DFT-PBE gives Pb substituting for Sc in RbScO2 (P63/mmc) (under -4.5% of biaxial strain in the (0001) plane, 1 in 8) a lattice constant a of 3.137 angstrom, a lattice constant c of 13.18 angstrom, an average distance from the dopant site to its 6 nearest neighbors of 2.305 angstrom and a per-atom volume change ΔV/V_0 of 1.001 %. DFT-PBE gives thallium(I) chloride (Fm-3m) a lattice constant a of 6.528 angstrom, a ρ_calc of 5.726 g/cm3, a ⟨d_NN⟩ of 3.264 angstrom and a mean nearest-neighbour (NN) distance of thallium for a coordination number of 6 of 3.264 angstrom. As measured, TlCl (Fm-3m) has a density of 6.37 g/cm³ (NaCl structure). As measured, TlCl (Fm-3m) has a = 6.3 Å (film). DFT-PBEsol predicts that TiAg₃ (Pm-3m) has a lattice constant a of 4.080 angstrom, a ρ_calc of 9.079 g/cm3, a ⟨d_NN⟩ of 2.885 angstrom and a min. internuclear distance of 2.885 angstrom. DFT-PBEsol predicts that a Li substitutional on Zn in Mg₃Zn₂O₅ (C2/m) (1 out of 6) has a lattice constant a of 9.906 angstrom, a unit cell dimension b of 2.976 angstrom, a lattice constant c of 7.304 angstrom, an average distance from the dopant site to its 6 nearest neighbors of 2.157 angstrom and a per-atom volume change ΔV/V_0 of -1.174 %. PBE+D3(BJ) predicts that Ga₂TeSe (P-6m2) has a lattice constant a of 3.937 angstrom and a lattice constant c of 16.21 angstrom. DFT-PBEsol predicts that an Au substitutional on Ni in ε-FeSi-type nickel monosilicide (x_Au = 25%) has a lattice constant a of 4.666 angstrom, an average distance from the dopant site to its 7 nearest neighbors of 2.551 angstrom and a per-atom volume change ΔV/V_0 of 13.77 %. DFT-PBE gives a N substitutional on O (site 1 of 2) in HfZrSi₂O₈ (I-4m2) (x_N = 4.17%) a lattice constant a of 6.663 angstrom, a lattice constant c of 6.031 angstrom, an avg. dopant–NN distance of 1.718 angstrom and a per-atom volume change ΔV/V_0 of 0.643 %. DFT-PBE gives a N substitutional on C in MgCu₂ZrC₂ (P4/mmm) (x_N = 25%) a lattice constant a of 4.590 angstrom, a lattice constant c of 3.794 angstrom, an average distance from the dopant site to its 2 nearest neighbors of 1.919 angstrom and a per-atom volume change ΔV/V_0 of -1.459 %. DFT-PBEsol predicts that ZrSiC2 (P63mc) has a lattice constant a of 3.357 angstrom and a lattice constant c of 10.83 angstrom. PBE+D3(BJ) predicts that InGa₃Se₃S (P3m1) has a lattice constant a of 3.787 angstrom and a lattice constant c of 15.97 angstrom. DFT-PBEsol predicts that GaAlPSb (Cm) (with -1.5% equibiaxial strain parallel to (10-10) in the ordered crystal's frame) has a lattice constant a of 7.151 angstrom, a unit cell dimension b of 4.026 angstrom and a lattice constant c of 7.044 angstrom. PBE+D3(BJ) predicts that a Ta substitutional on W (site 1 of 2) in WMoS₃Se (P3m1) (1 out of 6) has a lattice constant a of 3.196 angstrom, a lattice constant c of 24.41 angstrom, an average distance from the dopant site to its 6 nearest neighbors of 2.494 angstrom and a per-atom volume change ΔV/V_0 of 0.508 %. DFT-PBEsol gives GeSi₃O₈ (C2/m) a lattice constant a of 8.516 angstrom, a unit cell dimension b of 5.493 angstrom, a lattice constant c of 4.270 angstrom, a ρ_calc of 4.737 g/cm3, a ⟨d_NN⟩ of 1.786 angstrom and a mean nearest-neighbour (NN) distance of germanium for a coordination number of 6 of 1.879 angstrom. PBE+D3(BJ) gives In₃Ga₃S₂Se₄ (Cm) a lattice constant a of 16.31 angstrom, a unit cell dimension b of 3.839 angstrom, a lattice constant c of 11.96 angstrom, a ρ_calc of 5.018 g/cm3, a ⟨d_NN⟩ of 2.507 angstrom and a β angle of the conventional unit cell of 124.4 °. DFT-r2SCAN predicts that a Cd substitutional on Cu (6-fold site) in Ca₃Cu₈ (Im-3m) (x_Cd = 6.25%) has a lattice constant a of 9.146 angstrom, an average distance from the dopant site to its 6 nearest neighbors of 2.612 angstrom and a per-atom volume change ΔV/V_0 of 3.690 %. DFT-PBEsol gives KAlTe₂ (I4/mcm) a lattice constant a of 8.505 angstrom, a lattice constant c of 6.902 angstrom, a ρ_calc of 4.275 g/cm3, a ⟨d_NN⟩ of 2.852 angstrom and a mean nearest-neighbour (NN) distance of aluminum for a coordination number of 4 of 2.653 angstrom. DFT-PBEsol gives a Hf substitutional on La in LaIr₂ (Fd-3m) (1 out of 8) a lattice constant a of 7.607 angstrom, an average distance from the dopant site to its 16 nearest neighbors of 3.126 angstrom and a per-atom volume change ΔV/V_0 of -1.314 %. DFT-PBEsol gives a Ga substitutional on Si in magnesium orthosilicate (I4₁/amd) (1 out of 4) a lattice constant a of 5.761 angstrom, a lattice constant c of 8.171 angstrom, an average distance from the dopant site to its 4 nearest neighbors of 1.856 angstrom and a per-atom volume change ΔV/V_0 of 2.953 %. DFT-PBEsol predicts that O substituting for N (next to 6 Ti) in Hf2Ti3N5 (I4/mmm) (10% O) has a lattice constant a of 3.074 angstrom, a lattice constant c of 21.73 angstrom, an average distance from the dopant site to its 6 nearest neighbors of 2.163 angstrom and a per-atom volume change ΔV/V_0 of 0.169 %. DFT-PBEsol predicts that a substitutional Cu impurity in tungsten (1 out of 32) has a lattice constant a of 3.148 angstrom, an average distance from the dopant site to its 8 nearest neighbors of 2.732 angstrom and a per-atom volume change ΔV/V_0 of -0.593 %. PBE+D3(BJ) gives Ga substituting for Pt in PtTe (R-3m) (1 in 14) a lattice constant a of 3.979 angstrom, a lattice constant c of 19.57 angstrom, an average distance from the dopant site to its 6 nearest neighbors of 2.706 angstrom and a per-atom volume change ΔV/V_0 of 0.157 %. DFT-PBEsol predicts that ScAlN₂ (C2/m) has a lattice constant a of 10.03 angstrom, a unit cell dimension b of 3.024 angstrom, a lattice constant c of 5.265 angstrom, a ρ_calc of 4.212 g/cm3, a ⟨d_NN⟩ of 2.094 angstrom and a β angle of the conventional unit cell of 99.47 °. PBE+D3(BJ) predicts that a Cl substitutional on S (site 1 of 4) in Ta₃NbS₈ (Pmm2) (1 out of 16) has a lattice constant a of 3.298 angstrom, a unit cell dimension b of 11.78 angstrom, a lattice constant c of 5.711 angstrom, an average distance from the dopant site to its 3 nearest neighbors of 2.556 angstrom and a per-atom volume change ΔV/V_0 of 1.028 %. DFT-r2SCAN predicts that a P substitutional on Te (next to 1 Mg and 3 Zn) in MgZn₂Te₃ (P3m1) (x_P = 8.33%) has a lattice constant a of 4.351 angstrom, a lattice constant c of 10.72 angstrom, an average distance from the dopant site to its 4 nearest neighbors of 2.389 angstrom and a per-atom volume change ΔV/V_0 of -3.059 %.